1. bronze-phase titanium(IV) oxide: GW (G₀W₀@PBE) calculated minimum vertical band gap 4.663 eV [experimental value: TiO2 (anatase, I41/amd): smallest direct gap 3.98 eV (experiment quoted from earlier work)]
2. PtNiGeSi (Pmc21, No. 26), -1% equibiaxial strain in (001): vdW-DF-C09 D(E) averaged from about 0.2 eV below to about 0.2 eV above EF 0.244 states/eV per atom